Formula & Space group & Case & observed & Functional & Remark & Result \\
\hline
α-alumina & - & - & - & PET-MAD-S 1.6 (machine-learned potential) & - & minimum optical phonon frequency ω$_{min}$ at the Γ point (imaginary modes negative) 302.6 cm^-1 \\
rhombohedral CdMnSeTe & R3m & under uniaxial strain of +1% in the [0001] direction & - & PBE+U & not the ground state & direction-averaged hole mass m$_h$ (harmonic mean) 0.185 mₑ; maximum site-projected spin moment 4.585 μB \\
ZrWMo2Se2Te6 & Pm & at 2 GPa & - & rev-vdW-DF2 & - & longest W–neighbour distance in the first coordination sphere 2.795 angstrom; volumetric change -4.681 % \\
monoclinic As$_2$Se$_3$ (arsenic triselenide) & C2/m & - & - & PBE+D3(BJ) & - & d$_{min}$(Se–first shell) 2.459 angstrom; longest Se–neighbour distance in the first coordination sphere 2.988 angstrom \\
orthorhombic As$_2$F$_4$GeMo & Amm2 & - & - & PBE+D3(BJ) & - & direction-averaged hole mass m$_h$ (harmonic mean) 1.717 mₑ \\
orthorhombic Cr$_2$N$_3$Nb & Immm & - & - & LDA & - & DOS near E$_F$ (about ±0.2 eV) 0.476 states/eV per atom; spin polarization near the Fermi level 8.85 %; maximum site-projected spin moment 1.842 μB \\
Na2MgPb & P63/mmc & - & volume 28.75 Å³/atom (293 K, diffraction) & TPSS & - & cell volume per atom 29.3 A^3/atom \\
cubic ordered CuI$_{0.25}$Cl$_{0.75}$ & P-43m & - & - & PBE0 & doubtful: the pseudopotential, basis or grid may have caused an error & computed electronic band gap 2.21 eV \\
SrSnTi2Se6 & P4/mmm & at 6 GPa & - & PBEsol & doubtful & DOS near E$_F$ (about ±0.2 eV) 0.351 states/eV per atom \\
orthorhombic Nb$_3$O$_8$V & Cmmm & under uniaxial strain of -1% in the [010] direction & - & HSE06 & not the ground state; doubtful: the result may have an error that comes from the set-up or the analysis & maximum site-projected spin moment 1.848 μB \\
cubic ordered In$_{0.75}$Sc$_{0.25}$N & P-43m & - & - & AM05 & - & computed lowest direct bandgap 1.172 eV \\
orthorhombic ordered Cs$_{0.75}$Rb$_{0.25}$Cl & Cmmm & - & - & LDA & - & computed lowest direct bandgap 4.592 eV \\